With DFT-HSE06, we obtain for Cs₃KPb₄O₆ [R3] a m_h* (harmonic average over directions) of 0.398 mₑ, a G_H of 9.67 GPa, an aggregate Young's modulus Y (VRH) of 24.45 GPa, a highest Gamma-point phonon wavenumber of the calculated cell of 594.0 1/cm, a formation energy referenced to the I213 phases of K₂Pb₂O₃ and Cs₂Pb₂O₃ of 9.298 meV per atom and a Poisson's ratio ν_H in the Hill approximation of 0.264.
With vdW-DF2, we obtain for K₂Y₂Se₃S [Cm] a volume of 30 A^3/atom.
With PET-OMAD-S (machine-learned potential), we obtain for ZrGa₂ [Cmcm] (remark: without LO-TO splitting) a highest-frequency Γ mode without LO–TO splitting of 247 1/cm.
Calculations on Zn₂PN₃ [Cmc2₁] (+1% uniaxial strain along [100]) with DFT (LDA) yield a theoretical lowest direct bandgap of 3.933 eV.
Calculations on Be₂Zn₂STe₃ [P4̄m2] with DFT-r2SCAN yield a m_h* (harmonic average over directions) of 0.308 mₑ.
With DFT-r2SCAN, we obtain for BeCdZn₂S₄ [R3m] a m_h* (harmonic average over directions) of 0.575 mₑ.
Calculations on IGZO [R3m] (+1% biaxial strain in the (10-10) plane) with PBEsol on HSE06 bands + SOC yield a one-third of the trace of the electron mobility tensor at 300 K of 330.7 cm²/(V s), an average in-plane electron mobility at 300 K (strain plane) of 323.6 cm²/(V s) and an electron mobility μ_e normal to the strain plane at 300 K of 344.9 cm²/(V s). Experimentally, InGaZnO4 (amorphous) has an electron mobility of 19 cm²/(V s) (Hall mobility, high-quality film, annealed at 400 C).
Calculations on Ba₂MoCuN [P4/mmm] with DFT-HSE06 yield a net magnetization of 0.4 μB/atom.
With DFT-HSE06, we obtain for InGaAl₂N₄ [R3̄m] (-2% uniaxial strain along [0001]) a theoretical band gap E_g of 3.4 eV.
With r²SCAN+SOC, we obtain for Zr₂InN MAX phase (+1.5% biaxial strain in the (0001) plane) a near-Fermi-level density of states (DOS, window half-width ≈ 0.2 eV) of 0.423 states/eV per atom, a strain energy of 5.960 meV per atom and a mean in-plane normal stress in the tension-positive convention of 3.577 GPa.
With SOGGA, we obtain for CaIn₂Bi [C2/m] a volume of 27 A^3/atom.
Calculations on GaAlAsSb [R3m] (+3% shear strain between [11-20] and [0001]) with optB88-vdW yield a theoretical band gap E_g of 0.0 eV.
With DFT-PBEsol, we obtain for LiMgLaPd₂ [I4̄m2] an elastic stiffness coefficient c33 of 107.5 GPa, an elastic stiffness coefficient c44 of 15.26 GPa, a Poisson's ratio ν_H in the Hill approximation of 0.366, a longitudinal sound velocity v_l (polycrystalline) of 3.844 km/s, a transverse wave speed c_T in a polycrystalline solid of 1.769 km/s and a Debye temperature Θ_D from the average sound velocity of 219.2 K.
With r²SCAN+SOC, we obtain for 1:2 ordered perovskite barium calcium tantalate (+4.5% shear strain between [1-100] and [11-20]) a strain energy of 7.757 meV per atom and a stress in shear of 3.754 GPa.
Calculations on epsilon-InSe [P-6m2] (-1.2% biaxial strain in the (0001) plane) with r²SCAN+D3(BJ) yield a lattice parameter along the a axis of 3.975 Å, a c-axis lattice parameter of 17.02 Å, a theoretical density of 5.526 g/cm³, an average nearest-neighbour interatomic distance of 2.633 Å, a smallest first-neighbour distance of indium of 2.633 Å and a distance from indium to the furthest atom in its first coordination sphere of 2.784 Å. Measurements on unstrained InSe (P-6m2) find a = 4.005, c = 16.64 Å (X-ray diffraction). Measurements on unstrained InSe (rhombohedral, R3m) find a density of 5.53 g/cm³.
With r²SCAN+SOC, we obtain for LuAlSi [I4₁md] (on the lattice of YAlSi) a theoretical band gap E_g of 0.0 eV.
With DFT-r2SCAN, we obtain for InGa6P7 [Imm2] (+2.4% biaxial strain in the (001) plane) a volume of 22 A^3/atom.
With PET-OMat-S (machine-learned potential), we obtain for CrMoIr₈ [P4/m] a compression modulus of 320 GPa.
Calculations on ScInN₂ [Pmmn] with DFT-PBEsol yield a formation energy per atom of -0.9 eV atom⁻¹.
Calculations on InPbSb₂ [R3̄m] with AM05 yield a formation energy per atom of 0.0 eV atom⁻¹.
Calculations on K2Cd2SPo2 [C2/m] with DFT-PBEsol yield an electron effective mass m* of 0.11 mₑ.
Calculations on L12 NbRu3 [Pm-3m] (+1% uniaxial strain along [001]) with DFT-PBEsol yield a near-Fermi-level density of states (DOS, window half-width ≈ 0.2 eV) of 1.075 states/eV per atom, a Fermi-surface average of v_F of 4.934 10⁵ m/s, a strain energy of 1.055 meV per atom and an axial stress under uniaxial loading (tensile positive) of 2.555 GPa.
Calculations on hexagonal zinc telluride [P6₃mc] (+2.4% biaxial strain in the (0001) plane, other dimensions held) with GW (G0W0 from r²SCAN) yield a theoretical lowest direct bandgap of 2.255 eV. In the lab, ZnTe (P63mc) shows a band gap of 2.3 eV (nanostructure, micro-photoluminescence of single nanowires at room temperature).
With DFT-PBEsol, we obtain for Cd₅S₃Se₂ [I4̄m2] a volume of 26 A^3/atom.